First-principles data

tetragonal Co2AlGe (cobalt aluminum germanide) (space group P4/mmm), neutral Ge-site vacancy, 32-atom cell | TM | density of states within about 0.4 eV of the Fermi energy 0.487 states/eV per atom
Ba3Si2As4 (space group C2/c) | HSE06 | cell parameter a 9.606 angstrom | lattice constant b 17.56 angstrom | unit cell dimension c 7.767 angstrom [experiment: a = 9.538, b = 17.425, c = 7.701 Å (structure determination, on the paper's own axes)]
trigonal SrSnF6 (strontium tin fluoride) (space group P312), neutral F-site vacancy, 24-atom cell | r2SCAN (remark: doubtful) | largest single-site spin moment (m_max) 0.150 Bohr magnetons
tetragonal Pd7InBi2Te2 (palladium indium bismuth telluride) (space group I4/mmm), neutral In on the Te site, 24-atom cell, from the pure elements | r2SCAN+SOC (remark: doubtful: it includes the strain energy of another functional's geometry) | E_f -0.09 eV